DFT results

trigonal Ta2WCrP4 (space group P3m1) by SevenNet-l3i5 (machine-learned potential) → ΔHf -0.71 eV atom⁻¹
hexagonal YNbSe2Te2 (space group P-6m2) by optB88-vdW → density of electronic states g(E) within roughly 0.2 eV on either side of the Fermi level 0.975 states/eV per atom
rhombohedral ordered Hf0.4Zr0.6C (space group R-3m) by MACE-MPA-0 (machine-learned potential) → atomic volume 13.0 Å3/atom
γ-CuTi-type TiAg by PET-MAD-S 1.6 (machine-learned potential) (remark: without LO-TO splitting) → ω_max(Γ) 309 cm^-1
cubic Ag2NiSn (space group Fm-3m) by GGA-PBE → ρ_calc 9.409 g cm⁻³, average distance from each atom to its closest neighbor 2.824 Å, lattice parameter a 6.523 Å, mean bond length between the Ag site and its 8 nearest neighbours 2.824 Å
monoclinic TaNSe (space group P2_1/c), uniaxial strain ε = +0.8% along [010] by r²SCAN → longest Se bond length in the first coordination shell 3.474 Å
cubic perovskite yttrium orthoaluminate by LDA (VWN) → electron band mass 0.45 m0
orthorhombic Ba2InNbO6 (barium indium niobate) (space group Amm2) by HSE06@PBE → calculated minimum direct band gap 4.710 eV
monoclinic Ti4MoAl3 (space group Cm), biaxial ε∥ = -2%, (100) plane by GGA-PBE (remark: doubtful: the average over energy may be far from the value at the Fermi level itself, and can even change the other way) → density of electronic states g(E) within roughly 0.2 eV on either side of the Fermi level 0.814 states/eV per atom
matlockite-type CaFI (space group P4/nmm) by GGA-PBEsol → low-frequency dielectric constant 8.5
trigonal ReSTe (space group P-3m1) by PBE+D3(BJ) → atomic volume 20.2 Å3/atom; vs lab value: ReSTe (F-43m): volume = 21.11 Å³/atom (296 K, diffraction)
zinc-blende AlP (space group F-43m) by MACE-MPA-0 (machine-learned potential) (remark: without LO-TO splitting) → ω_max(Γ) 417 cm^-1; vs lab value: zone-centre TO phonon = 13.2 THz, or 440.3 cm⁻¹